Calculated properties

When Ce2IrPt4Si3 (space group Ibam) is calculated with r²SCAN, the average volume per atom is 18.0 Å3/atom.
When PtGeS (space group P2_13) is calculated with PBE, the average volume per atom is 17.5 Å3/atom.
We ran r²SCAN on CaAu3Ge2 (space group Imma) and found that its average volume per atom is 20.4 Å3/atom.
When Hf2Ir2Sn (space group P4/mbm) is calculated with PBE, the average volume per atom is 19.1 Å3/atom.
When YB12 (space group Fm-3m) is calculated with PBE, the average volume per atom is 8.1 Å3/atom. Experiment gives it a volume of 8.11 Å³/atom (diffraction).
When Rb4WO5 (space group I4) is calculated with r²SCANh, the average volume per atom is 20.0 Å3/atom.
We ran HSEsol on NaAuSe2 (space group P4/mbm) and found that its average volume per atom is 23.9 Å3/atom. In experiments on NaAuSe2 (P21/c), the volume is 23.74 Å³/atom (diffraction).
When Li2Mn3Si2O8 (space group P1) is calculated with PBE, the average volume per atom is 12.3 Å3/atom.
We ran r²SCAN on MgIn (space group R-3m) and found that its average volume per atom is 23.3 Å3/atom. Measurements on MgIn (P4/mmm) find a volume of 23.03 Å³/atom (diffraction).
When BaZnGa (space group P6/mmm) is calculated with r²SCAN, the average volume per atom is 28.7 Å3/atom.
We ran r²SCAN+U on Sr2FeSnO6 (space group R-3) and found that its average volume per atom is 12.4 Å3/atom.
We ran r²SCAN on CaNi2Zn3 (space group P6/mmm) (no spin) and found that its average volume per atom is 15.4 Å3/atom.
We ran r²SCAN on BaGeF4 (space group P4/nmm) and found that its average volume per atom is 16.0 Å3/atom.
We ran r²SCAN+U on CuCrVO5 (space group C2/c) and found that its average volume per atom is 11.4 Å3/atom.
When BaSrFe4O8 (space group P2_1) is calculated with r²SCAN, the average volume per atom is 15.4 Å3/atom. In experiments on BaSrFe4O8 (P-31m), the volume is 14.62 Å³/atom (diffraction).
When La2Mn2O3Se2 (space group I4/mmm) is calculated with r²SCAN+rVV10, the average volume per atom is 17.7 Å3/atom.
When LuRu3Ge2 (space group P6/mmm) is calculated with r²SCAN, the average volume per atom is 16.6 Å3/atom.
When UCuSn (space group P6_3mc) is calculated with r²SCAN, the average volume per atom is 22.6 Å3/atom.
We ran r²SCAN+rVV10 on NdC4SeI (space group P-3m1) and found that its average volume per atom is 21.6 Å3/atom.
We ran r²SCAN on MnRuAs (space group Pnma) and found that its average volume per atom is 15.0 Å3/atom. Experiment gives MnRuAs (P-62m) a volume of 14.76 Å³/atom (diffraction).
When BaPd(OH)4 (space group I4cm) is calculated with r²SCAN+rVV10, the average volume per atom is 11.5 Å3/atom.
When BaLaCuTe3 (space group Cmcm) is calculated with HSEsol, the average volume per atom is 32.6 Å3/atom. Experiment gives BaLaCuTe3 (Pnma) a volume of 32.60 Å³/atom (diffraction).
We ran r²SCAN on ReSiO4 (space group I4_1md) and found that its average volume per atom is 9.6 Å3/atom.
When NbVP2S6 (space group C2) is calculated with r²SCAN, the average volume per atom is 20.6 Å3/atom.
We ran r²SCAN+D4 on PBr4Cl (space group P-43m) and found that its average volume per atom is 34.0 Å3/atom.
We ran r²SCAN+U on MnCl2 (space group Pnnm) and found that its average volume per atom is 22.8 Å3/atom.
When ordered W0.5Mo0.5Si2 (space group P4/mmm) is calculated with r²SCAN, the average volume per atom is 13.4 Å3/atom.
We ran HSE06 on Na3YCu2Se4 (space group P2_1/m) and found that its average volume per atom is 21.8 Å3/atom.
We ran r²SCAN on AgNi3O2F6 (space group P-3m1) and found that its average volume per atom is 12.6 Å3/atom.
When CoTeBr (space group C2/m) is calculated with r²SCAN+rVV10, the average volume per atom is 23.2 Å3/atom.
We ran r²SCAN+rVV10 on Cs3Au2Br (space group P4/mmm) and found that its average volume per atom is 37.5 Å3/atom.
When B3O4F (space group Pna2_1) is calculated with r²SCAN, the average volume per atom is 7.8 Å3/atom.